PBEsol gives orthorhombic Al4CO4 [Cmc21, #36] (+1% strain applied along the [001] axis) an atomic volume of 12.7 A^3/atom. Measurements on unstrained Al4CO4 (Cmc21) find a volume of 12.46 Å³/atom (diffraction).
PET-OMAD-S (machine-learned potential) gives orthorhombic PdLaSi2 [Cmcm, #63] (remark: without LO-TO splitting) a highest-frequency Γ mode without LO–TO splitting of 360 cm-1.
r2SCAN predicts that orthorhombic Ti5Ge [Cmmm, #65] has a lattice parameter a of 3.946 Å, a unit-cell edge length b of 13.03 Å, a cell length c of 3.848 Å, a ρ of 5.238 g/cm3 and an average distance from each atom to its closest neighbor of 2.757 Å.
HSE06 gives LiAgIn2Se4 [I-4] an atomic volume of 27.3 A^3/atom.
rVV10 predicts that trigonal WHfS2Se2 [P-3m1, #164] has a ρ of 7.383 g/cm3, an average distance from each atom to its closest neighbor of 2.577 Å, a lattice parameter a of 3.541 Å, a cell length c of 12.10 Å and an average of the 6 shortest interatomic distances from the W site of 2.606 Å.
TPSS gives tetragonal Ta2LaGe2 [I4/mmm, #139] (under biaxial strain of +1.5% in the (100) plane) a density of electronic states g(E) within roughly 0.2 eV on either side of the Fermi level of 0.343 states/eV per atom.
r²SCAN+D3(BJ) gives monoclinic SiH4 [C2/c, #15] (6 GPa) a computed band-gap energy of 4.64 eV.
r2SCAN predicts that tetragonal InCuPd2 [P4/mmm, #123] (remark: doubtful) has a Fermi-surface average of vF of 6.227 10⁵ m/s.
HSE06 gives rhombohedral FeBiO3 [R3c, #161] (strained +3.6% in shear between [0001] and [11-20]) (remark: doubtful) a harmonic average of the effective mass of holes over crystal directions of 1.635 m_0.
r²SCAN+D4 predicts that triclinic C7H5NO5 [P-1, #2] has a ΔEf of -0.45 eV/atom.
PBEsol predicts that tetragonal V2Sr3Se7 [I4/mmm, #139] (1.5 GPa) has an atomic volume of 23.9 A^3/atom.
r2SCAN gives monoclinic TiZrHf2O8 [Pm, #6] (+2% strain applied along the [001] axis) a harmonic average of the effective mass of holes over crystal directions of 2.922 m_0.